First-principles data

Q: What does r²SCAN+rVV10 give for monoclinic Ni3MnGe2 in P21/m, monoclinic?
A: The magnetic moment per atom is 0.00 Bohr magnetons per atom.

Task: estimate the HSE06 result for orthorhombic ordered Ga0.75Al0.25N in Pmn21, orthorhombic.
Answer: magnetic moment per atom 0.00 Bohr magnetons per atom

Q: What does r²SCAN give for triclinic ordered SrLa4Sn0.5Si2.5O13 in P1, triclinic?
A: The magnetic moment per atom is 0.00 Bohr magnetons per atom.

Q: What does r²SCAN give for Magnéli phase Ti6O11 (remark: the magnetic order is undecided)?
A: The magnetic moment per atom is 0.06 Bohr magnetons per atom.

Task: estimate the r²SCAN+U result for monoclinic CrCoSr2O6 in Cm, monoclinic.
Answer: magnetic moment per atom 0.00 Bohr magnetons per atom

Task: estimate the r²SCAN+rVV10 result for CsNa5As2 in Immm.
Answer: magnetic moment per atom 0.00 Bohr magnetons per atom

Q: What does PBE0 give for monoclinic ordered Sr0.25Ca0.75Ti2F10 in Cm, monoclinic?
A: The magnetic moment per atom is 0.00 Bohr magnetons per atom.

Task: estimate the r²SCAN+rVV10 result for defect chalcopyrite Al2ZnSe4.
Answer: magnetic moment per atom 0.00 Bohr magnetons per atom

Q: What does r²SCAN+rVV10 give for orthorhombic OsY2C2 in Pnma, orthorhombic?
A: The magnetic moment per atom is 0.00 Bohr magnetons per atom.

Task: estimate the r²SCAN+rVV10 result for tetragonal Bi2RhCa in P4/nmm, tetragonal (remark: the magnetic order is undecided).
Answer: magnetic moment per atom 0.09 Bohr magnetons per atom

Task: estimate the r²SCAN+U result for orthorhombic V2SiO4 in Pnma, orthorhombic (remark: the magnetic order is undecided).
Answer: magnetic moment per atom 0.00 Bohr magnetons per atom

Q: What does r²SCAN+rVV10 give for monoclinic Be2Sr3O5 in P21/c, monoclinic?
A: The magnetic moment per atom is 0.00 Bohr magnetons per atom.

Q: What does r²SCAN give for Co3In2 in R-3m (remark: the magnetic order is undecided)?
A: The magnetic moment per atom is 0.91 Bohr magnetons per atom.

Q: What does r²SCAN give for BaSr3 in Pm-3m (remark: the magnetic order is undecided)?
A: The magnetic moment per atom is 0.18 Bohr magnetons per atom.

Task: estimate the r²SCAN+U result for Li6Co5(P2O7)4 in P-1 (remark: the magnetic order is undecided).
Answer: magnetic moment per atom 0.06 Bohr magnetons per atom

Q: What does PBEsol give for Pt5Ge2 in C2/c?
A: The magnetic moment per atom is 0.00 Bohr magnetons per atom.

Task: estimate the r²SCANh result for rhombohedral Cd16Bi8Sb7PO48 in R3, rhombohedral.
Answer: magnetic moment per atom 0.00 Bohr magnetons per atom

Task: estimate the r²SCAN result for LiAlSi2O6 in C2/c.
Answer: magnetic moment per atom 0.00 Bohr magnetons per atom

Q: What does r²SCAN give for orthorhombic AuY15Si16 in Cmm2, orthorhombic?
A: The magnetic moment per atom is 0.00 Bohr magnetons per atom.

Task: estimate the HSEsol result for tetragonal ordered Mg0.1875Hg0.0625Zn0.75Te in I-4m2, tetragonal.
Answer: magnetic moment per atom 0.00 Bohr magnetons per atom

Task: estimate the r²SCAN+rVV10 result for Lu5Ga3 in P63/mcm.
Answer: magnetic moment per atom 0.00 Bohr magnetons per atom

Task: estimate the r²SCAN+rVV10 result for MnSb2O6 in P-31m.
Answer: magnetic moment per atom 0.00 Bohr magnetons per atom
When it is measured, the saturation moment per atom is 0.5444 μB (powder, in a saturating field, 2.4 K, pulsed-field magnetisation up to 25 T).

Task: estimate the r²SCAN result for La3IrSi6O18 in P3.
Answer: magnetic moment per atom 0.00 Bohr magnetons per atom

Q: What does r²SCAN give for VAs in Cmcm?
A: The magnetic moment per atom is 0.00 Bohr magnetons per atom.